Calculated properties

When L10 NiPt (space group P4/mmm) (spins ferromagnetic) is calculated with DFT-PBEsol, the lattice constant a is 2.682 angstrom, the c is 3.567 angstrom, the ρ is 16.43 g/cm³ and the mean nearest-neighbor separation is 2.603 angstrom.
We ran DFT-PBEsol on NbAl2 (space group I4/mmm) (remark: without LO-TO splitting) and found that its highest phonon wavenumber at q = 0 (without LO–TO splitting) is 327 cm-1.
We ran DFT-PBEsol on yttrium indium aluminum nitride (YInAlN3) (space group P3m1, no. 156) (under biaxial strain of -3% in the (0001) plane, other dimensions fixed) and found that its reciprocal of the direction-averaged inverse hole effective mass is 0.700 m₀, its strain energy is 34.21 meV per atom and its mean in-plane stress σ∥ (positive = tensile) is -16.29 GPa.
When YN (space group P63/mmc) (started as NiAs type) is calculated with PET-OMAD-S (machine-learned potential), the volume is 14.6 Å3/atom. Experimentally, YN (Fm-3m) has a volume of 14.65 Å³/atom (diffraction).
We ran MACE-MPA-0 (machine-learned potential) on gold indium oxide (AuInO2) (space group R-3m, no. 166) (cell parameters taken from AgInO2) and found that its elastic tensor component C44 is 30.32 GPa, its Poisson's ratio νH in the Hill approximation is 0.336, its longitudinal sound velocity vl (polycrystalline) is 4.146 km/s, its polycrystalline transverse sound velocity is 2.062 km/s and its θD from the mean sound velocity is 275.9 K.
We ran DFT (LDA) on ZrSi3C2Ge2 (space group P3m1, no. 156) and found that its formation enthalpy is 0.07 eV/atom.
When ScGe2GaTe5 (space group P3m1) is calculated with MACE-MPA-0 (machine-learned potential) (remark: doubtful: it includes the strain energy of another functional's geometry), the formation enthalpy is -0.44 eV/atom.
When InAl5N6 (space group R3) is calculated with DFT-PBEsol, the volume is 11.2 Å3/atom.
We ran MACE-MPA-0+D3(BJ) (machine-learned potential) on CdSn2ZnO4 (space group Imm2) (at 3 GPa) and found that its volume is 15.3 Å3/atom.
When Cs2TaNbO6 (space group Fm-3m) is calculated with DFT-PBE, the minimum optical phonon frequency ω_min at the Γ point (imaginary modes negative) is -328.4 cm-1.
When cubic perovskite lead zirconate is calculated with optB88-vdW, the shear modulus (VRH average) is 82.45 GPa, the E_Hill is 211.2 GPa, the elastic tensor component C11 is 301.7 GPa, the elastic tensor component C12 is 90.01 GPa and the elastic tensor component C44 is 69.71 GPa. Experiment gives it a C11 of 180.3 GPa (cubic perovskite, single crystal, paraelectric phase, softened close to the antiferroelectric transition temperature, Brillouin light scattering) and a C44 of 71.3 GPa (cubic perovskite, single crystal, paraelectric phase, about 151 K above the antiferroelectric transition, Brillouin light scattering).
We ran DFT-PBEsol on HfVSe4 (space group Cmmm) (+3% uniaxial strain along [100]) and found that its total magnetic moment per atom is 0.16 Bohr magnetons per atom.